LaScBiAlO6 (R3)
functional: GGA-PBE
isotropic aggregate VS: 2.849 km s⁻¹
elastic Debye temperature θD: 399.9 K

BiSbTe3 (P21/m), sheet, 2 layers
functional: PBE+D3(BJ)
⟨dNN⟩: 3.029 Å
thickness d from the bottommost to the topmost atom: 17.55 Å
average interlayer spacing: 10.07 Å

rhombohedral TiPbCl₆ (R3), free-standing 2D crystal, 1 layer
functional: PET-MAD-S 1.6+D3(BJ) (machine-learned potential)
ΔEf: -1.64 eV/atom

CdSiN2 (R3m), (11-20) surface, 6.3 Å film
functional: GGA-PBEsol
⟨dNN⟩: 1.808 Å
distance between the top and bottom atomic planes of the slab: 5.620 Å
smallest interatomic separation: 1.646 Å

monoclinic MoW₃Si₈ (P2/m)
functional: GGA-PBEsol
lattice parameter along the a axis: 4.516 Å
b-axis length: 4.525 Å
c-axis length: 7.833 Å

RhCo2, (001) film, about 12 Å thick ({110} on the underlying cubic axes), with Pt for the outermost Co
functional: GGA-PBEsol
N(E) within ~0.2 eV of EF: 1.466 states/eV per atom
degree of spin polarisation around EF: -13.57 %
highest spin moment of any atom: 1.750 μ_B

cubic Pb₃SnCs₄Cl₁₂ (Im3̄m)
functional: PBE+D3(BJ)
remark: doubtful: it includes the strain energy of another functional's geometry
ΔEf: -1.76 eV/atom

triclinic Te₄Se₅ (P1)
functional: GGA-PBE
average distance between Se and its 2 nearest neighbours: 2.598 Å

rutile TiO₂ (P4₂/mnm), substitutional zirconium impurity at the titanium site (ZrTi), 1 in 8
functional: HSE03
calculated largest eigenvalue gap in the neighborhood of the Fermi level: 3.208 eV
calculated energy gap between occupied and unoccupied states: 3.208 eV
lab value: undoped TiO2 (rutile, P42/mnm): band gap 3.0 eV (direct)

rutile-type SiO₂
functional: PBE0@PBE
calculated minimum direct band gap: 7.900 eV
lab value: optical gap 8.75 eV (single crystal, 290 K, optical absorption threshold)

trigonal AlScN₂ (P3m1)
functional: GGA-PBE
calculated electronic band gap: 3.17 eV

monoclinic InAlGa₂P₄ (Pm)
functional: GGA-PBEsol
average distance between Al and its 4 nearest neighbours: 2.385 Å
average distance between In and its 4 nearest neighbours: 2.493 Å